Task: estimate the PET-OMat-S (machine-learned potential) result for MnCr2CoB2 [#8].
Answer: arithmetic mean of the Voigt and Reuss shear moduli 147.0 GPa, E_VRH 369.1 GPa, ν_VRH 0.256, vL (polycrystal) 7.800 km/s, vt (polycrystal) 4.470 km/s and θD from the mean sound velocity 710.5 K

Q: What does DFT (PBEsol) give for lead hafnate [#99]?
A: The calculated band gap is 2.17 eV.
Measurements on PbHfO3 (perovskite, Pbam) find a band gap of 3.4 eV (optical measurement).

Q: What does DFT (PBEsol) give for YPtZn [#107] (+0.75% shear strain between [001] and [100])?
A: The mean NN distance is 2.785 Å, the smallest first-neighbour distance of yttrium is 2.820 Å and the maximum first-shell bond length around yttrium is 3.014 Å.

Q: What does r2SCAN meta-GGA give for barium sulfide [#216]?
A: The E − E_rocksalt is 295.2 meV/atom.

Q: What does PBE+D3(BJ) give for InNbS2Se2 [#6] (-0.75% uniaxial strain along [001])?
A: The cell volume per atom is 22.8 Å³ per atom.

Q: What does DFT (PBEsol) give for Ir2GeSi2 [#139]?
A: The heat of formation is -0.29 eV per atom.

Task: estimate the DFT (PBEsol) result for fergusonite lanthanum niobate.
Answer: smallest first-neighbour distance of niobium 1.855 Å and maximum first-shell bond length around niobium 1.927 Å

Task: estimate the PET-MAD-S 1.6 (machine-learned potential) result for an ultrathin sheet of germanium carbide (+0.8% uniaxial strain along a shortest lattice vector).
Answer: wavenumber of the lowest-lying optical phonon at the Brillouin zone centre (negative if imaginary) 269.7 1/cm